DFT results

ordered In<sub>0.75</sub>Ga<sub>0.25</sub>Se in P3m1 (under uniaxial strain of -1% in the [0001] direction) was studied in PET-OMAD-S+D3(BJ) (machine-learned potential) (remark: without LO-TO splitting), where its ω<sub>max</sub>(Γ) equals 262 1/cm. HfTiW<sub>2</sub>Mo<sub>2</sub> in Imm2 (biaxially strained by -2% in the (001) plane) was studied in SevenNet-l3i5 (machine-learned potential), where its strain energy equals 9.085 meV per atom and its ⟨σ<sub>∥</sub>⟩ (tension positive) equals -4.113 GPa. Within DFT (PBEsol), L12 AgAu3 in Pm-3m is found to have a density of states within about 0.2 eV of the Fermi energy of 0.263 states/eV per atom and a ⟨v<sub>F</sub>⟩ of 10.04 10⁵ m/s. ordered W<sub>0.5</sub>Mo<sub>0.5</sub> in Cmmm (under uniaxial strain of -0.8% in the [001] direction) was studied in TPSS, where its density of states within about 0.2 eV of the Fermi energy equals 0.531 states/eV per atom and its ⟨v<sub>F</sub>⟩ equals 7.685 10⁵ m/s. Mn<sub>2</sub>GaAl<sub>2</sub>Si in P4mm was studied in PET-OMat-S (machine-learned potential), where its volume per atom equals 14.5 Å³ per atom. Within DFT (PBE), KErCoS<sub>3</sub> in Cmcm is found to have a ΔH<sub>f</sub> of -1.55 eV atom⁻¹. Within DFT (PBEsol), Bi2FeAlO6 in Fm-3m is found to have a volume per atom of 10.6 Å³ per atom. tin antimonide in Pmna (-3% (001) biaxial strain, out-of-plane dimension fixed) was studied in DFT (PBE), where its ⟨σ<sub>∥</sub>⟩ (tension positive) equals -3.768 GPa. D022 niobium trialuminide in I4/mmm was studied in DFT (PBEsol), where its volume per atom equals 15.7 Å³ per atom. Within r2SCAN meta-GGA, cubic SrSnO3 in Pm-3m (remark: doubtful) is found to have an orientationally averaged effective hole mass (harmonic average) of 1.028 mₑ. A 2D slab of indium monosulfide (uniaxial Δa/a<sub>0</sub> = +2.4%, with a the shortest lattice vector) was studied in PBE+D3(BJ)+SOC (remark: doubtful), where its orientationally averaged effective hole mass (harmonic average) equals 4.059 mₑ. zinc blende gallium arsenide was studied in vdW-DF-cx (remark: without LO-TO splitting), where its ω<sub>max</sub>(Γ) equals 262 1/cm. Measurements on it find a highest zone-centre phonon of 269 cm⁻¹ (far-infrared ellipsometry).